Computed values

AlLaZnIn2 (I4mm) was studied in AM05, where its electronic density of states near the Fermi level (within about 0.2 eV) equals 0.300 states/eV per atom.
Within PBEsol, Nb4Rh4Sn3Sb (P-43m) (on the lattice of Nb4Rh4Bi3Sb) (remark: doubtful: two programs disagree under PBEsol) is found to have an electronic density of states near the Fermi level (within about 0.4 eV) of 0.929 states/eV per atom.
V3Mn (P4/mmm) was studied in PET-OMat-S (machine-learned potential), where its bulk modulus equals 201 GPa.
B3N2As (C222) (lattice fixed to that of B3N2P) was studied in HSEsol, where its calculated band gap equals 1.45 eV.
Within PBEsol, Rb2CaCl2I2 (I4/mmm) (under biaxial strain of -1% in the (001) plane) is found to have a strain energy of 1.197 meV atom⁻¹ and an avg. in-plane stress (+ = tension) of -0.532 GPa.
Within HSE06, HfTaIr2 (Pm) is found to have a calculated band gap of 0.00 eV.
Within r2SCAN, MgZr2C (R-3m) is found to have a phonon-limited basal-plane resistivity at room temperature of 20.67 μΩ·cm, a ρph(300 K) along c of 34.07 μΩ·cm, an electron-phonon coupling strength λ of 0.202 and an electron MFP at room temperature of 12.03 nm.
Within HSE06, monoclinic ZnWO4 is found to have a calculated direct gap Eg,dir of 4.443 eV.
In3BSb4 (I-42m) was studied in HSE06, where its CBM effective mass equals 0.04 m_e.
Within PBEsol, Hf3AlN2 (Immm) is found to have a lowest zone-center optical phonon frequency (negative if imaginary) of -88.03 cm-1.
wurtzite-stannite MgCu2SiS4 was studied in HSE06, where its length of lattice vector a equals 7.570 angstrom, its b-axis lattice constant equals 6.470 angstrom, its c equals 6.198 angstrom, its ρ_calc equals 3.366 g cm⁻³, its average nearest-neighbor distance equals 2.219 angstrom and its average distance between Mg and its 4 nearest neighbours equals 2.465 angstrom. In the lab, it shows a = 7.563, b = 6.448, c = 6.179 Å (single crystal, single-crystal X-ray diffraction, on the paper's own axes) and a density of 3.392 g/cm³ (orthorhombic, from X-ray cell).
Gd3Rb2TlS6 (C2/m) was studied in HSE06, where its net spin moment equals 1.75 μB per atom.
Within MACE-MPA-0 (machine-learned potential), LiFeZrSnO6 (R3) (remark: not the ground state) is found to have a Debye temperature from elastic wave velocities of 493.5 K.
Within HSE06, NbRhCu4 (F-43m) (9 GPa) is found to have a volume per atom of 12.2 A^3/atom.
Within LDA, MgTlI3 (P21/m) is found to have a harmonic mean of the directional hole effective masses of 0.436 m_e.
NaLi2BrI2 (I4/mmm) was studied in DD-r2SCANH, where its calculated direct gap Eg,dir equals 6.495 eV.
Within DD-RSH-CAM, MgTe (R3m) is found to have a calculated band gap of 3.63 eV. Measurements on MgTe (phase not stated) find a band gap of 3.5 eV (approximate).
Within LDA, KAgTiF6 (P312) (remark: doubtful: it includes the strain energy of another functional's geometry) is found to have a ΔHf of -2.92 eV/atom.
ordered PbHf0.5Ti0.5O3 (R3) (lattice fixed to that of Pb2HfZrO6) was studied in r2SCAN (remark: without LO-TO splitting), where its maximum zone-center phonon frequency (no LO-TO splitting) equals 646 cm-1.
TaMo5 (P-1) was studied in r2SCAN+SOC, where its electronic density of states near the Fermi level (within about 0.4 eV) equals 0.487 states/eV per atom.
Within mBEEF, MnFe2Al3 (Cmmm) is found to have a calculated band gap of 0.00 eV.
KLaSe2 (R-3m) was studied in PBEsol, where its ρ_calc equals 4.448 g cm⁻³, its average nearest-neighbor distance equals 3.080 angstrom, its length of lattice vector a equals 4.386 angstrom, its c equals 22.59 angstrom and its mean bond length between the K site and its 6 nearest neighbours equals 3.329 angstrom. Experiment gives KLaSe2 (R-3m) a = 4.405 Å (single crystal, 300 K, single-crystal X-ray diffraction).
Ba2Bi3 (Immm) (under biaxial strain of +1% in the (001) plane) was studied in PBEsol, where its volume per atom equals 38.1 A^3/atom. Experimentally, unstrained Ba2Bi3 (Immm) has a volume of 38.43 Å³/atom (293 K, diffraction).
Within r2SCAN+SOC, Ti3Ir (Fm-3m) is found to have a calculated band gap of 0.00 eV. As measured, Ti3Ir (Pm-3n) has a band gap of 0 eV (a metal, no gap).
CsRbKSb (F-43m) was studied in r2SCAN (remark: without LO-TO splitting), where its maximum zone-center phonon frequency (no LO-TO splitting) equals 98 cm-1.
InGa2N3 (P3m1) was studied in SCAN0, where its volume per atom equals 12.5 A^3/atom.
Within non-SCC DFTB (tight binding), coesite (SiO2) (C2/c) (under biaxial strain of +1% in the (010) plane) is found to have a strain energy of 1.684 meV atom⁻¹ and an avg. in-plane stress (+ = tension) of 2.453 GPa.
BaSb (P-6m2) was studied in PBEsol, where its volume per atom equals 41.7 A^3/atom.
Within HSE06, ordered Mg0.4Hg0.2Zn0.4S (R3m) (lattice fixed to that of Mg2HgZn2Se5) is found to have a lowest zone-center optical phonon frequency (negative if imaginary) of 31.97 cm-1.
Within r2SCAN, TiPt4Al (Cmmm) is found to have a lowest zone-center optical phonon frequency (negative if imaginary) of 61.69 cm-1.
BeCu2Br4 (I-42m) was studied in PBEsol (remark: doubtful: two programs disagree under PBEsol), where its VRH Poisson's ratio equals 0.302 and its polycrystalline P-wave velocity equals 3.175 km s⁻¹.
Within MACE-MPA-0 (machine-learned potential), ScZr3C (Pm-3m) is found to have a lowest zone-center optical phonon frequency (negative if imaginary) of 115.7 cm-1.